ZrZnAl2 (space group P4/mmm) was studied in HISS (remark: doubtful), where its ⟨vF⟩ equals 10.26 10⁵ m/s.
LiIrTe2 (space group P63/mmc) was studied in PBEsol (remark: without LO-TO splitting), where its highest phonon wavenumber at q = 0 (without LO–TO splitting) equals 242 cm⁻¹.
In experiments on Si3N4 (amorphous), the band gap is 5.0 eV (approximate value). Within TM, beta-Si3N4 is found to have a calculated band gap of 4.5 eV.
V6RuCo (space group Pm-3) was studied in r²SCAN, where its electron-phonon coupling constant λ equals 0.390 and its mean free path le of conduction electrons at room temperature equals 4.106 nm.
Within PBEsol+DMFT, ScFeIn (space group I4mm) is found to have a maximum PM-phase persistent d-shell moment of 0.818 μ_B, a largest unscreened (instantaneous) d-shell local moment of 1.910 μ_B and a mass enhancement factor of 2.377.
Within SevenNet-0 (machine-learned potential), In2Ga2As3Sb (space group P3m1) (at 1 GPa) is found to have an average volume per atom of 28 Å³/atom.
Ti3RhMnCo (space group I4/mmm) was studied in PBEsol+DMFT, where its calculated band gap equals 0.0 eV.
W3Ta (space group Pm-3n) was studied in MS2 (remark: doubtful: it includes the strain energy of another functional's geometry), where its E_form equals 0.1 eV per atom.
Experimentally, unstrained Nb3Ge (Pm-3n) has a volume of 17.25 Å³/atom (diffraction). A15 Nb3Ge (space group Pm-3n) (+0.75% uniaxial strain along [110]) was studied in r²SCAN+SOC, where its average volume per atom equals 17 Å³/atom.
Within PET-MAD-S 1.6 (machine-learned potential), BaZnCuSi (space group R3m) is found to have an E_form of -0.3 eV per atom.
Within vdW-DF3-opt2, Hf2PdGa (space group Fm-3m) (remark: doubtful) is found to have a ⟨vF⟩ of 2.174 10⁵ m/s.
YRuPO (space group P4/nmm) was studied in SevenNet-l3i5 (machine-learned potential), where its lowest Γ-point phonon frequency excluding acoustic modes (imaginary reported as negative) equals 50.21 cm⁻¹.
Within SevenNet-l3i5 (machine-learned potential), GdGaAl3 (space group I4mm) (remark: without LO-TO splitting) is found to have a highest phonon wavenumber at q = 0 (without LO–TO splitting) of 375 cm⁻¹.
Within PBEsol, MgCd2Te3 (space group P3m1) is found to have a lowest Γ-point phonon frequency excluding acoustic modes (imaginary reported as negative) of 26.58 cm⁻¹, an orientation-averaged phonon thermal conductivity at room temperature of 4.796 W m-1 K-1, a κ_lat ⊥ c at room temperature of 5.096 W m-1 K-1, a κph ∥ c at room temperature of 4.197 W m-1 K-1 and a mean phonon thermal conductivity κph at room temperature, excluding phonon-isotope scattering of 4.883 W m-1 K-1.
BaZn2SiGe (space group Imm2) was studied in MS2, where its E_form equals -0.2 eV per atom.
Within PBEsol, Hf2CuC (space group P63/mmc) is found to have an E_form of -0.5 eV per atom.
CuAlCl4 (space group C2) was studied in r²SCAN+D3(BJ), where its highest Gamma-point phonon wavenumber of the calculated cell equals 500.9 cm⁻¹.
MgSc2In (space group Fm-3m) was studied in r²SCAN, where its E_form equals -0.4 eV per atom.
Li2RaGeSe4 (space group I-42m) (+1.6% biaxial strain in the (001) plane) was studied in HSE06, where its calculated band gap equals 2.4 eV.
Within r²SCAN, SrGa2Bi (space group P4/mmm) is found to have an average volume per atom of 26 Å³/atom.
Ga2NP (space group Pmm2) was studied in HSE06 (remark: doubtful: it includes the strain energy of another functional's geometry), where its E_form equals -0.3 eV per atom.
Within EAM (force field), CoPt2Ni (space group C2/m) is found to have a highest Gamma-point phonon wavenumber of the calculated cell of 245.1 cm⁻¹.
Within PBEsol on HSE06 bands + SOC, B2NP (space group I-42d) is found to have a 300 K ab-plane hole mobility μh of 118.7 cm2/V·s, a mobility of holes in the c direction at room temperature of 124.3 cm2/V·s, an average hole drift mobility in the plane of strain at room temperature of 118.7 cm2/V·s and a hole mobility perpendicular to the strained plane at room temperature of 124.3 cm2/V·s.
CaS3 (space group Aea2) (-1.5% biaxial strain in the (001) plane) was studied in GAM, where its lowest Γ-point phonon frequency excluding acoustic modes (imaginary reported as negative) equals 32.11 cm⁻¹, its mean electronic dielectric constant ε∞ equals 5.018 and its directionally averaged long-wavelength refractive index equals 2.240.
Mg3CuAl3Ge2 (space group P-62m) was studied in PBEsol, where its lowest Γ-point phonon frequency excluding acoustic modes (imaginary reported as negative) equals 114.4 cm⁻¹, its ab-plane electron-phonon resistivity at room temperature equals 19.23 μΩ cm, its c-axis electron-phonon resistivity at room temperature equals 14.67 μΩ cm, its electron-phonon coupling constant λ equals 0.423 and its mean free path le of conduction electrons at room temperature equals 9.043 nm.
Within PET-OMat-S (machine-learned potential), W3NbC2Si2 (space group P3m1) is found to have a lowest Γ-point phonon frequency excluding acoustic modes (imaginary reported as negative) of 70.79 cm⁻¹.
Within CHGNet 0.3.0 (machine-learned potential), In3AlP3As (space group Amm2) (+1.2% biaxial strain in the (010) plane) is found to have an average volume per atom of 26 Å³/atom.
Ta4Pt (space group Fmmm) was studied in r²SCAN+rVV10, where its density of states within about 0.2 eV of the Fermi energy equals 1.005 states/eV per atom.
Within PBEsol, TaVAl (space group Imma) is found to have a density of states within about 0.4 eV of the Fermi energy of 0.836 states/eV per atom and a highest Gamma-point phonon wavenumber of the calculated cell of 530.8 cm⁻¹.
Within LAK, KIrF6 (space group R-3m) is found to have a net magnetic moment μ of 0.2 μ_B/atom.
Fr2MoCuI6 (space group Fm-3m) was studied in r²SCAN (remark: not the ground state), where its E_form equals -1.0 eV per atom.
FeNi7 (space group Fm-3m) was studied in BEEF-vdW, where its E_form equals 0.0 eV per atom.